Compound, Space group, Case, Method, Remark, Result, lab value
Al2InGaO6, P-3m1, -, mBJ, -, electron band mass 0.38 mₑ, -
MgCdHf2O6, "R3, rhombohedral", shear strain of +3.38% between the [0001] and [11-20] directions, PBEsol, -, strain energy 2.196 meV/atom; shear component of the stress tensor 1.718 GPa, -
Fe3Mn2Ni7, Pmmm, -, MACE-MPA-0 (machine-learned potential), -, B_0 175 GPa, -
Li5Cl4Br, I4/mmm, -, PBE+D3(BJ), without LO-TO splitting, highest phonon wavenumber at q = 0 (without LO–TO splitting) 393 cm-1, "LiBr0.2Cl0.8 (alloy, Fm-3m): highest zone-centre phonon = 189 cm⁻¹ (film, 295 K, far-infrared transmission minimum)"
Ti2VCN2, "C2/m, monoclinic", ordered C2/m structure, r2SCAN, -, theoretical electronic band gap 0.0 eV, -
Ca2SiO4, "P2_1/c, monoclinic", -, PBE0, -, theoretical direct band gap 7.298 eV, -
ScNbO4, "P-4m2, tetragonal", -, PBEsol, -, mean atomic volume 10 Å³ per atom, -
MoMn3O8, P2/m, -2% biaxial strain in the (001) plane, SevenNet-l3i5 (machine-learned potential), -, "strain energy 5.000 meV/atom; average in-plane normal stress (+ tensile, − compressive) -3.488 GPa", -
HfSiO4, "I4_1md, tetragonal", -, r2SCAN, doubtful: it includes the strain energy of another functional's geometry, E_form -3.1 eV per atom, "HfSiO4 (I41/amd): formation enthalpy = -2050 kJ/mol (powder, 298 K, drop solution calorimetry)"
Al8Te3Se3S2, "Pm, monoclinic", -, PET-OMAD-S+D3(BJ) (machine-learned potential), -, lowest q = 0 optical phonon frequency ν_opt (minus sign if imaginary) 22.44 cm-1, -
Ba2SnPbO6, "P4/mmm, tetragonal", "(100) biaxial strain, ε = -3%", PBEsol, -, "strain energy 26.95 meV/atom; average in-plane normal stress (+ tensile, − compressive) -10.18 GPa", -
In, "I4/mmm, tetragonal", -, PBE+D3(BJ), -, stiffness matrix element C44 12.07 GPa, "C44 = 6.51 GPa (single crystal, 300 K)"
Nb2SSe2Te, "P3m1, trigonal", -, rev-vdW-DF2, -, mean atomic volume 23 Å³ per atom, -
Sr6SiGeO2, "Pmma, orthorhombic", "(001) biaxial strain, ε = +2.4%", PBE, -, lattice parameter a 10.42 Å; lattice constant b 7.337 Å; c 7.113 Å; density 4.022 g/cm^3; mean distance to the closest neighbouring atom 2.713 Å; distance from germanium to the closest atom in its first coordination shell 3.171 Å, -
B2 RuAl, "Pm-3m, cubic", "(111) biaxial strain, ε = +1%", LDA, -, theoretical electronic band gap 0.0 eV, "unstrained RuAl (Pm-3m): band gap = 0 eV (metallic, no gap)"
ScAlO3, "I4/mcm, tetragonal", -, SCAN, -, mean atomic volume 9 Å³ per atom, "ScAlO3 (Pnma): volume = 9.30 Å³/atom (283 K, diffraction)"